Simulation summary

rVV10 predicts that TlGaSSe (space group R3m) has a min. optical phonon freq. at Γ (imag. as negative) of 20.19 1/cm.
MS1 gives Hf₂Ta₃VC₆ (space group P-3m1) an average DOS within approximately ±0.4 eV of the Fermi level of 0.308 states/eV per atom.
OFR2 gives HfRhCo₄ (space group F-43m) a magnetic moment of 1.08 Bohr magnetons per atom.
rVV10 gives OsHBr₆ (space group C2/m) (at p = 2 GPa) a highest zone-center phonon frequency of the computed cell of 918.8 1/cm and a largest atomic spin magnetic moment of 1.369 μB.
MACE-MPA-0 (machine-learned potential) gives HfW₂TiSi₄ (space group Pm) (remark: doubtful: it relaxed to a cell whose proportions differ from the given one's by over 8%; without LO-TO splitting) a highest-frequency Γ mode without LO–TO splitting of 398 1/cm.
DFT (PBEsol) gives Ba₂GaAl (space group R3m) (under biaxial strain of +4.5% in the (0001) plane) (remark: without LO-TO splitting) a highest-frequency Γ mode without LO–TO splitting of 257 1/cm.
DFT-LDA predicts that MoVN (space group P3m1) has an average DOS within approximately ±0.2 eV of the Fermi level of 0.676 states/eV per atom and an average v_F of 4.785 10⁵ m/s.
DFT (PBEsol) predicts that Y6AlGaN2 (space group Fm-3m) (+2.25% shear strain between [110] and [001]) has a min. optical phonon freq. at Γ (imag. as negative) of 45.02 1/cm.
r2SCAN meta-GGA gives Mg₃Sc₃Zn₂Al (space group P-62m) (at the lattice parameters of Mg₃Y₃Zn₂Al) an average nearest-neighbor distance ⟨d_NN⟩ of 2.934 angstrom and a mean bond length between the Sc site and its 11 nearest neighbours of 3.250 angstrom.
HSE06 hybrid DFT predicts that NaGaO2 (space group I-42d) has a volumetric mass density of 3.962 g/cc, an average nearest-neighbor distance ⟨d_NN⟩ of 1.971 angstrom, a cell parameter a of 5.138 angstrom, a lattice parameter c of 7.919 angstrom and a mean bond length between the Na site and its 4 nearest neighbours of 2.336 angstrom. As measured, NaGaO2 (β-NaFeO2 type, Pna21) has a density of 3.91 g/cm³.
DFT (PBEsol) gives Sc₃PS₂ (space group C2/m) an average DOS within approximately ±0.4 eV of the Fermi level of 0.424 states/eV per atom and a highest zone-center phonon frequency of the computed cell of 354.3 1/cm.
MACE-MPA-0 (machine-learned potential) predicts that KInO2 (space group P63/mmc) has a formation enthalpy of -1.71 eV atom⁻¹.
r2SCAN+rVV10 predicts that CaZr₂TeO₈ (space group Cmmm) (under biaxial strain of +3% in the (001) plane, other dimensions fixed) has a strain energy per atom of 27.06 meV per atom and a half-trace of the in-plane stress tensor (compression negative) of 10.57 GPa.
r2SCAN meta-GGA predicts that Sr₂CaO₃ (space group P-3m1) has a formation enthalpy of -3.07 eV atom⁻¹.
PET-OMat-S (machine-learned potential) gives TaNb₃W₂Zn₂ (space group I4mm) a compression modulus of 176 GPa.
GFN1-xTB (tight binding) predicts that diamond-cubic Ge (space group Fd-3m) has a volume per atom of 24.4 Å³ per atom. In the lab, it shows a volume of 22.64 Å³/atom (298 K, diffraction).
HSE06 hybrid DFT predicts that Al₆PAs₅ (space group P-4m2) (at p = 4 GPa) has a computed E_g (direct) of 2.036 eV.
rigid-ion Morse (force field) gives ZnTiO3 (space group P-1) a volume per atom of 14.1 Å³ per atom.
WC gives CdYAuGa (space group F-43m) (remark: without LO-TO splitting) a highest-frequency Γ mode without LO–TO splitting of 175 1/cm.
PBE0 predicts that CuBTeSe (space group Cc) has a min. optical phonon freq. at Γ (imag. as negative) of 71.54 1/cm.
r2SCAN meta-GGA predicts that rocksalt magnesium telluride (under biaxial strain of +0.5% in the (001) plane) has a volume per atom of 26.4 Å³ per atom. Measurements on unstrained MgTe (P63mc) find a volume of 33.00 Å³/atom (diffraction).
MACE-MPA-0 (machine-learned potential) predicts that VIr₂Zn (space group P4/mmm) has a shear modulus (VRH average) of 91.85 GPa, an aggregate Young's modulus Y (VRH) of 242.4 GPa, a c11 of 401.5 GPa, a c12 of 116.8 GPa, a c13 of 192.8 GPa and a c33 of 239.4 GPa.
r2SCAN meta-GGA gives Ge2W (space group I4/mmm) an average DOS within approximately ±0.2 eV of the Fermi level of 0.207 states/eV per atom, an average v_F of 4.687 10⁵ m/s, a ħω_p (directional average) of 2.843 eV, an intraband plasma energy for polarisation parallel to the basal plane of 2.581 eV, an intraband plasma energy for polarisation parallel to the c axis of 3.304 eV and a (ρλ)_avg over directions of 38.48 10⁻¹⁶ Ω m².
MS2 gives LaAu₂Ge₂ (space group I4/mmm) (remark: doubtful: it includes the strain energy of another functional's geometry) a formation enthalpy of -0.67 eV atom⁻¹.
HSE06 hybrid DFT predicts that MgMo2O4 (space group Fd-3m) (at 3 GPa) has a min. optical phonon freq. at Γ (imag. as negative) of -719.3 1/cm.
DD-r2SCANH predicts that Ca3SbBrCl2 (space group P4/mmm) has a computed E_g (direct) of 3.388 eV.
PET-MAD-S 1.6 (machine-learned potential) predicts that Rb2Li4PSb (space group Pmm2) has a volume per atom of 26.5 Å³ per atom.
DFT (PBEsol) gives MgPbSn₂Te₄ (space group P2/m) a shear modulus (VRH average) of 25.51 GPa, an aggregate Young's modulus Y (VRH) of 64.76 GPa, a Poisson's ratio (Voigt–Reuss–Hill average) of 0.269, a speed of sound (longitudinal, polycrystalline) of 3.484 km s⁻¹, an isotropic aggregate V_S of 1.958 km s⁻¹ and a Debye characteristic temperature from elastic data of 207.5 K.
DFT (PBEsol) predicts that MgCdZnS₃ (space group P1) has a hole conductivity effective mass (directional harmonic mean) of 0.441 m_e, a shear modulus (VRH average) of 21.97 GPa, an aggregate Young's modulus Y (VRH) of 59.24 GPa, a Poisson's ratio (Voigt–Reuss–Hill average) of 0.348 and a speed of sound (longitudinal, polycrystalline) of 5.016 km s⁻¹.
DFT (PBEsol) gives CdSm2Y (space group P4mm) a min. optical phonon freq. at Γ (imag. as negative) of 66.55 1/cm.
DFT (PBEsol) predicts that Sr₂AuNi₂ (space group Immm) has a min. optical phonon freq. at Γ (imag. as negative) of 82.99 1/cm, an electron-phonon coupling parameter of 0.210 and a 300 K electron mean free path of 11.39 nm.
DFT (PBEsol) predicts that Nb₂V₂CN₃ (space group P2/m) has a volume per atom of 9.6 Å³ per atom.